Calculated properties

Q: What does PET-OMat-S (machine-learned potential) give for MoNi3 (Pmmn) (-2.4% biaxial strain in the (010) plane)?
A: The atomic volume is 11.5 Å³ per atom.
In the lab, unstrained MoNi3 (Pmmn) shows a volume of 11.90 Å³/atom (diffraction).

Q: What does BEEF-vdW give for SnCdCu4 (C2/m, #12)?
A: The D(E) averaged from about 0.2 eV below to about 0.2 eV above E_F is 0.263 states/eV per atom.

Task: estimate the DFT (PBEsol) result for NbPt (Pm-3m).
Answer: D(E) averaged from about 0.2 eV below to about 0.2 eV above E_F 1.476 states/eV per atom and ⟨v_F⟩ 4.578 10⁵ m/s

Q: What does GAM give for Al4CuIr2 (R-3m, #166)?
A: The heat of formation is -0.36 eV atom⁻¹.

Q: What does DFT (PBEsol) give for Sr2RuMnO6 (P4/mbm)?
A: The magnetic moment is 0.42 μB/atom.

Task: estimate the SevenNet-l3i5 (machine-learned potential) result for Ti2LaBaO6 (P4/mmm, #123) (at 15 GPa).
Answer: atomic volume 11.8 Å³ per atom

Task: estimate the MACE-MPA-0 (machine-learned potential) result for PbBa2Se4 (I4/mmm, #139).
Answer: heat of formation -1.11 eV atom⁻¹

Task: estimate the DFT (r2SCAN) result for AlGaZn2La (Imm2, #44).
Answer: d_max from Al to its first coordination shell 2.608 Å

Task: estimate the HISS+SOC result for Co8W2NbTa (P3m1, #156).
Answer: calculated band gap E_g 0.00 eV

Task: estimate the DFT (r2SCAN) result for PtNi3Ti3As4 (Cm, #8).
Answer: heat of formation -0.78 eV atom⁻¹

Task: estimate the DFT (r2SCAN) result for IrFeCaGe2 (F222, #22) (I-4m2 order).
Answer: atomic volume 17.6 Å³ per atom

Task: estimate the rMS-RPBEl result for SnTe2 (P63mc, #186) (-1.5% uniaxial strain along [0001]).
Answer: D(E) averaged from about 0.2 eV below to about 0.2 eV above E_F 0.422 states/eV per atom